DFT results

Q: What does vdW-DF3-opt1 give for AlAs$_3$In$_2$ (#8)?
A: The volume is 22.2 Å³ per atom.

Task: estimate the HSE06 result for Zn4SSe3 (P3m1) (-1.5% biaxial strain in the (0001) plane).
Answer: volume 21.9 Å³ per atom

Q: What does N12 give for Mo$_3$N$_4$Ti (#164)?
A: The volume is 9.6 Å³ per atom.

Q: What does OFR2 give for PdTi$_4$Zn (#65)?
A: The volume is 15.8 Å³ per atom.

Task: estimate the HISS result for GaSi$_2$Y$_2$ (#127).
Answer: volume 20.3 Å³ per atom

Task: estimate the PET-OMAD-S (machine-learned potential) result for CsCl-type InLa (#221).
Answer: volume 29.3 Å³ per atom

Task: estimate the HSE06+D3(BJ) result for CdCl$_2$ (#166).
Answer: volume 24.3 Å³ per atom

Task: estimate the HSE06+D3(BJ) result for InSSbSe$_2$ (#156).
Answer: volume 24.0 Å³ per atom

Q: What does PBEsol give for CdLaMgSc (#216)?
A: The volume is 25.6 Å³ per atom.

Task: estimate the HSE06 result for rutile SnO2 (P42/mnm) (-0.75% biaxial strain in the (100) plane).
Answer: volume 12.0 Å³ per atom
In the lab, unstrained SnO2 (P42/mnm) shows a volume of 11.92 Å³/atom (diffraction).

Task: estimate the mBEEF result for AgBaSi$_3$ (#107).
Answer: volume 20.7 Å³ per atom

Q: What does rSCAN give for BaSrSn2N4 (I-4)?
A: The volume is 17.8 Å³ per atom.

Task: estimate the PET-OMat-S (machine-learned potential) result for C$_2$Hf$_3$N$_2$Ti (#65).
Answer: volume 11.6 Å³ per atom

Task: estimate the PBEsol result for AuCsHgTe$_2$ (#67).
Answer: volume 35.9 Å³ per atom

Q: What does PET-MAD-S 1.6 (machine-learned potential) give for RaSnCl6 (R-3)?
A: The volume is 27.7 Å³ per atom.

Task: estimate the PBEsol result for CoNi$_3$S$_4$ (#215).
Answer: volume 15.8 Å³ per atom